[HSE06 hybrid DFT] Ga2MoTi3 in Cmmm, #65 (remark: without LO-TO splitting): highest zone-center phonon frequency = 324 cm⁻¹
[PET-OMat-S+D3(BJ) (machine-learned potential)] C14H8Hg2I4S6 in P-1, #2, +0.75% biaxial strain in the (001) plane: volume = 17.9 Å³ per atom [lab value: unstrained C14H8Hg2I4S6 (P-1): volume = 17.91 Å³/atom (100 K, diffraction)]
[r2SCAN+rVV10] GeS3 in P21/m, #11: volume = 21.7 Å³ per atom
[OFR2] PbIrTe4 in P2/m, #10 (remark: doubtful: it includes the strain energy of another functional's geometry): formation energy = -0.22 eV per atom
[DFT-LDA] SnS2 in Fd-3m, at 2 GPa: hole mass (harmonic mean over directions) = 0.780 m_e
[PET-MAD-S 1.6 (machine-learned potential)] Au2Nb in P6/mmm, #191, -3% biaxial strain in the (11-20) plane: energy relative to the unstrained cell = 30.37 meV/atom, mean in-plane stress, positive in tension = -10.36 GPa
[DFT (PBEsol)] Ga3Nb4 in P6/mmm, #191: density of states within about 0.2 eV of the Fermi level = 0.842 states/eV per atom, shear modulus (Hill average) = 78.70 GPa, Young's modulus (Hill average) = 205.3 GPa, elastic constant C11 = 265.2 GPa, elastic constant C12 = 143.0 GPa, elastic constant C13 = 103.4 GPa
[PET-OMat-S (machine-learned potential)] Ba2AgCd4Al3 in P-4m2: volume = 26.8 Å³ per atom